crystal  symmetry  system  observed  theory  computed bandgap [eV]
HfZrAg2  P4mm  -  -  v2-sregTM  0.00
BiIn2GaS6 (010)  P21/m  5.7 Å thick film  -  HSE06 hybrid DFT  2.51
magnesium thioaluminate  I-42m  -  MgAl2S4 (Pnma): band gap 4.14 eV (single crystal, 300 K, optical energy gap)  DD-r2SCANH  4.82
MgNi6As4  P-6m2  -  -  LAK  0.00
Ca2AlGeAs (010)  P21/m  16.9 Å thick film  -  HSEsol  1.00
YIr4Ga6  -  (001)-cut slab, ~9 Å thick, indexed on the ordered crystal's axes, outermost Ga replaced by Ge  -  DFT-LDA  0.00
MgHfNiZn  F-43m  -  -  vdW-DF-cx  0.00
indium dibromide  Pnna  -  -  HISS  3.83
MgCdHgS3  -  (010)-cut slab, approximately 8 Å in thickness, {100}-oriented in the parent tetragonal frame, tellurium in place of the outermost sulfur  -  WC  1.00
BaSrAu3  Amm2  -  -  SG4  0.00
NiFe  -  (110)-cut slab, ~10 Å thick ({110} of the parent cubic lattice), outermost Fe replaced by Co  -  HSE06 hybrid DFT  0.00
TaCo4Al5 (110)  P4/mmm  6.0 Å thick film  -  vdW-DF-cx  0.00